Simulation summary

evGW0@PBEsol predicts that GeTiO4 (Cc, #9) (biaxially strained by +1% in the (100) plane) (remark: doubtful: the step to a band edge, which was taken from another method's bands, may not hold here) has a theoretical band gap of 7.22 eV.
PET-OMat-S (machine-learned potential) gives Pb2SnSTe2 (P3m1, #156) (biaxially strained by -0.8% in the (0001) plane) an E_strain of 0.697 meV/atom and a ⟨σ_∥⟩ (tension positive) of -0.431 GPa.
hybrid DFT (HSE06) predicts that HfTaNbC3 (Imm2, #44) (-1% uniaxial deformation along [100]) has an average volume per atom of 11.4 Å³/atom.
DFT-PBEsol predicts that Sc2TiTe4 (Cmmm, #65) (fixed Sc2HfTe4 cell) has a wavenumber of the lowest-lying optical phonon at the Brillouin zone centre (negative if imaginary) of 35.98 cm⁻¹.
Stillinger-Weber (force field) predicts that Hg4STeSe2 (Cm, #8) has an incompressibility of 52 GPa.
vdW-DF3-opt2 predicts that TeS2 (R-3m, #166) (-3% biaxial (0001) strain at constant perpendicular cell length) (remark: without LO-TO splitting) has a highest-frequency Γ mode without LO–TO splitting of 319 cm⁻¹.
PET-OMAD-S (machine-learned potential) gives Cs2KAg3C6 (C2/m, #12) an enthalpy of formation of 0.45 eV atom⁻¹.
HISS+SOC gives CsRbAu2F8 (Imm2, #44) an average volume per atom of 18.9 Å³/atom.
HSE12s+SOC gives Ti4TaWAl6 (C2/m) an average DOS within approximately ±0.4 eV of the Fermi level of 0.505 states/eV per atom.
DFT (LDA) predicts that NiCuAl2 (Fm-3m, #225) has an enthalpy of formation of -0.48 eV atom⁻¹.
TM predicts that GaAlNP (R3m, #160) (biaxially strained by -0.5% in the (0001) plane) has an average volume per atom of 15.3 Å³/atom.
TASK predicts that CsBa2O6I (R3, #146) (remark: doubtful) has a directional harmonic mean hole mass ⟨1/m_h*⟩⁻¹ of 4.307 m_e.
DFT (r2SCAN) gives K2PtSeS (C2/c) a mean electronic dielectric constant ε_∞ of 5.221 and a zero-frequency electronic refractive index (directional average) of 2.285.
LDA+U predicts that Cd3ZnO4 (P-43m) has a theoretical band gap of 0.00 eV. Measurements on Cd3ZnO4 (alloy, Fm-3m) find an optical gap of 2.8 eV.
PET-OMAD-S (machine-learned potential) gives Ti3Ru2Zn (P4/mmm) an isotropic shear modulus μ (Hill approximation) of 83.57 GPa, an E_VRH of 214.5 GPa, a C11 of 301.3 GPa, a C12 of 102.5 GPa, a C13 of 112.4 GPa and a C33 of 236.0 GPa.
PET-OMAD-S (machine-learned potential) gives Hg4S3Se (R3m, #160) an average volume per atom of 26.2 Å³/atom.
DFT (r2SCAN) gives beta-Ge3N4 (P6_3/m, #176) (at p = 5 GPa) (remark: without LO-TO splitting) a highest-frequency Γ mode without LO–TO splitting of 945 cm⁻¹. In the lab, Ge3N4 (Fd-3m) at ambient pressure shows a highest zone-centre phonon of 854 cm⁻¹ (polycrystal, Raman).
r2SCAN+D3(BJ)-ATM gives Na2ZrF6 (P-62m, #189) a theoretical band gap of 7.46 eV.
hybrid DFT (HSE06) gives Hf2ZrNbN4 (P-6m2, #187) an enthalpy of formation of -1.60 eV atom⁻¹.
evGW0@r2SCAN gives CdAlSbSe (R3m, #160) (-3% biaxial (0001) strain at constant perpendicular cell length) a theoretical band gap of 1.60 eV.
DFT-PBEsol predicts that half-Heusler TiPdGe (biaxially strained by -1.5% in the (110) plane) has a wavenumber of the lowest-lying optical phonon at the Brillouin zone centre (negative if imaginary) of 209.8 cm⁻¹.
DFT-PBEsol predicts that Ca4NSbTe (Cmcm, #63) (remark: doubtful) has a static k value of 19.4.
hybrid DFT (HSE06) gives rocksalt InP an enthalpy of formation of -0.02 eV atom⁻¹. In the lab, InP (F-43m) shows a formation enthalpy of -88.7 kJ/mol (298 K).
r2SCAN+rVV10 gives HfSeTe (P3m1, #156) (at p = 1.5 GPa) a wavenumber of the lowest-lying optical phonon at the Brillouin zone centre (negative if imaginary) of 95.63 cm⁻¹.
DFT (r2SCAN) predicts that Cs2RbRhF6 (R-3, #148) (shear strain of +0.75% between the [11-20] and [0001] directions) (remark: doubtful: this method may have relaxed the cell to another structure than the given one) has a theoretical band gap of 2.79 eV.
DFT (r2SCAN) gives CoCuZnAl (Cmm2, #35) a theoretical band gap of 0.00 eV.
DFT-PBEsol predicts that Ca2Pd2Li (Immm, #71) has a wavenumber of the lowest-lying optical phonon at the Brillouin zone centre (negative if imaginary) of 97.56 cm⁻¹, an electron-phonon coupling constant λ of 0.140 and an electron MFP at 300 K of 24.43 nm.
DFT-PBEsol predicts that PbMnF6 (R-3) (on the lattice of PbReF6) (remark: without LO-TO splitting) has a highest-frequency Γ mode without LO–TO splitting of 585 cm⁻¹.
DFT (r2SCAN) predicts that In2Ga3AlAs6 (P3m1, #156) has an average volume per atom of 24.6 Å³/atom.
MACE-MPA-0 (machine-learned potential) predicts that TaTiV2N4 (Pmm2, #25) has an enthalpy of formation of -1.09 eV atom⁻¹.
PET-MAD-S 1.6 (machine-learned potential) gives Ti2VMo2 (R-3m) an average volume per atom of 15.6 Å³/atom.
DFT-PBEsol gives zincblende ZnS (F-43m, #216) (+1% uniaxial deformation along [001]) an average volume per atom of 19.3 Å³/atom. In experiments on unstrained ZnS (F-43m), the volume is 20.51 Å³/atom (diffraction).